Task: estimate the HSE06 result for ScInN2 (space group R3m).
Answer: computed band gap 2.22 eV

Task: estimate the r2SCAN-L result for ZrMnCoGe (space group F-43m).
Answer: computed band gap 0.18 eV

Q: What does rMGGAC give for SrHSCl (space group P6$_3$mc)?
A: The computed band gap is 5.16 eV.

Q: What does HSE06 give for Hf5BN4 (space group I4/m) (at 1.5 GPa)?
A: The computed band gap is 0.00 eV.

Task: estimate the r2SCAN result for CdPtIn (space group F$\bar{4}$3m).
Answer: computed band gap 0.00 eV

Task: estimate the HSE06+D3(BJ) result for Sn$_3$Se$_2$Te$_4$ (space group P$\bar{3}$m1) (on the lattice of Zr3Se2Te4).
Answer: computed band gap 0.00 eV

Q: What does HSE06 give for B$_2$Al$_3$P$_3$Sb$_2$ (space group R3m)?
A: The computed band gap is 0.00 eV.

Q: What does PBEsol+SOC give for MnRhPtAl (space group F-43m)?
A: The computed band gap is 0.00 eV.

Q: What does HSE12s give for Zn$_4$AuCu (space group P4/mmm) (on the lattice of Pd4AuCu)?
A: The computed band gap is 0.00 eV.

Q: What does HSE06 give for RbMgSbI$_6$ (space group P312)?
A: The computed band gap is 3.21 eV.

Q: What does r2SCAN give for Y6BiO12 (space group R-3) (-2.4% uniaxial strain along [0001], other dimensions held)?
A: The computed band gap is 0.00 eV.

Task: estimate the HISS+SOC result for Sc$_2$YN$_3$ (space group Cmcm).
Answer: computed band gap 1.49 eV

Task: estimate the LDA result for ScMoC$_2$ (space group P6$_3$/mmc).
Answer: computed band gap 0.00 eV

Task: estimate the M06-SX result for WO3 (space group P21/c) (+3.6% shear strain between [001] and [010]).
Answer: computed band gap 3.78 eV
Measurements on unstrained WO3 (phase not stated) find a band gap of 2.7 eV (indirect, approximate).

Task: estimate the HSE06 result for PdAgZnIn (space group F$\bar{4}$3m).
Answer: computed band gap 0.00 eV

Task: estimate the SCAN0 result for SrAgSeCl (space group P4/nmm) (on the lattice of SrAgTeCl).
Answer: computed band gap 2.67 eV

Q: What does HISS give for Ga3AlSb3As (space group Pm)?
A: The computed band gap is 0.56 eV.

Q: What does r2SCAN give for TiMo$_4$ (space group R$\bar{3}$m) (on the lattice of CrMo4)?
A: The computed band gap is 0.00 eV.

Q: What does HSEsol+SOC give for Cs$_2$AuCdI (space group P4/nmm) (at 4 GPa)?
A: The computed band gap is 0.00 eV.

Q: What does HSE06 give for YRh (space group P21/m)?
A: The computed band gap is 0.00 eV.

Task: estimate the HSE06 result for MgCdSi$_2$Sb$_2$P$_2$ (space group C2).
Answer: computed band gap 1.25 eV

Task: estimate the HSE06 result for ordered Hg$_{0.25}$Zn$_{0.75}$Te (space group R3m).
Answer: computed band gap 1.23 eV

Task: estimate the HSE06 result for As$_3$BN$_4$ (space group P$\bar{4}$3m) (on the lattice of In3BN4).
Answer: computed band gap 0.00 eV

Task: estimate the B3PW91 result for LiScO$_2$ (space group I4$_1$/amd) (on the lattice of LiAlO2).
Answer: computed band gap 5.29 eV

Task: estimate the LDA (VWN) result for Zn$_4$O$_3$S (space group I$\bar{4}$2m).
Answer: computed band gap 0.77 eV

Q: What does revM11 give for Li2AlRhO4 (space group P2/m)?
A: The computed band gap is 9.93 eV.

Task: estimate the HSE03 result for LaIrGaN (space group P4/nmm) (on the lattice of LaPtGaN).
Answer: computed band gap 0.00 eV

Task: estimate the PBEsol result for MgHg2Zn3Te6 (space group P3m1) (-3.6% uniaxial strain along [0001]).
Answer: computed band gap 0.41 eV

Q: What does HSE06 give for PtMn (space group R-3m) (remark: not the ground state; doubtful)?
A: The computed band gap is 0.00 eV.
Measurements on PtMn (P4/mmm) find a band gap of 0 eV (metallic, no gap).

Q: What does LDA give for RhAl$_3$S$_6$ (space group R$\bar{3}$)?
A: The computed band gap is 0.90 eV.

Task: estimate the PBEsol result for Cs2Li2Cd2Te3Se (space group C2).
Answer: computed band gap 1.54 eV

Q: What does HSE06 give for Cs3AgAuI (space group I4/mmm)?
A: The computed band gap is 1.10 eV.